Formula; Space group; Case; observed; Functional; Computed Eg (direct) [eV]
TiZrO4; Cmmm; on the lattice of HfZrO4; unstrained TiZrO4 (alloy, Pbcn): band gap 3.65 eV (diffuse reflectance at room temperature); PBEsol0; 4.307